GGA-PBE gives HfSiO4 (Cmmm, orthorhombic) (strained +3% in shear between [010] and [100]) a hole eff. mass (directional harmonic avg.) of 1.806 m_0, an E(ε) − E(0) of 2.103 meV atom⁻¹ and a τ of 2.136 GPa. r²SCAN gives BaCaTi2O6 (P4/mmm) (+0.5% uniaxial strain along [110]) an E(ε) − E(0) of 0.233 meV atom⁻¹ and a σ (uniaxial, tension positive) of 1.487 GPa. revPBE gives GaSn3 (Fm-3m, cubic) (remark: doubtful) a ⟨v_F⟩ of 9.405 10⁵ m/s. GGA-PBE gives Ba3TaTi2O9 (P4/mmm) a DOS within ~0.4 eV of E_F of 0.191 states/eV per atom. LDA gives ordered Ga0.5Al0.5N (Pmn21, orthorhombic) a calculated minimum direct energy gap of 2.785 eV. GGA-PBEsol gives 4H diamond (C) (P63/mmc, hexagonal) (remark: without LO-TO splitting) an ω_max(Γ) of 1316 cm^-1. Experiment gives C (diamond, Fd-3m) a highest zone-centre phonon of 1332 cm⁻¹ (single crystal, T2g, Raman). GGA-PBEsol predicts that perovskite TiFeO3 (Pnma, orthorhombic) (under biaxial strain of +2% in the (100) plane) (remark: not the ground state) has a volume of 10.0 A^3/atom. As measured, unstrained TiFeO3 (R-3) has a volume of 10.53 Å³/atom (diffraction). TPSS predicts that SrSnO3 (Pm-3m) (on the lattice of SrRuO3) has a calculated E_g of 2.65 eV. In experiments on unstrained SrSnO3 (Pnma), the band gap is 4.0 eV (approximate value). GGA-PBE gives La3AlGe (Pm-3m) a volume of 37.5 A^3/atom. GGA-PBEsol predicts that ordered Hf0.25Zr0.75O2 (I-42m, tetragonal) (under biaxial strain of +0.75% in the (110) plane) (remark: doubtful) has a hole eff. mass (directional harmonic avg.) of 1.226 m_0. GGA-PBEsol predicts that In2GaAlO6 (P-6m2, hexagonal) (under biaxial strain of +3.6% in the (0001) plane) has a volume of 11.7 A^3/atom. GGA-PBE gives ordered Ga0.6Al0.4Sb (R3m, rhombohedral) (pressure: 1.5 GPa) a lattice parameter along the a axis of 4.358 Å, a c-axis lattice parameter of 53.30 Å, a ρ_calc of 4.955 g/cm^3, a mean distance to the closest neighbouring atom of 2.665 Å, a shortest Ga–neighbor distance in the first coordination shell of 2.660 Å and a d_max from Ga to its first coordination shell of 2.668 Å. PET-MAD-S 1.6 (machine-learned potential) predicts that NbSTe (P-3m1, trigonal) (ordering with P3m1 symmetry, 25% of pairs unlike) (remark: doubtful: it includes the strain energy of another functional's geometry) has a formation energy per atom of -0.85 eV/atom. GGA-PBE gives LaLuAl2O6 (Pmma) a lattice parameter along the a axis of 7.522 Å, a lattice parameter b of 5.313 Å, a c-axis lattice parameter of 5.331 Å, a ρ_calc of 7.231 g/cm^3, a mean distance to the closest neighbouring atom of 1.989 Å and a shortest Lu–neighbor distance in the first coordination shell of 2.239 Å. LDA gives ordered GaP0.5As0.5 (P-4m2, tetragonal) a hole eff. mass (directional harmonic avg.) of 0.141 m_0. PBE+U gives Cd2Fe2OF6 (Fd-3m, cubic) a volume of 13.4 A^3/atom.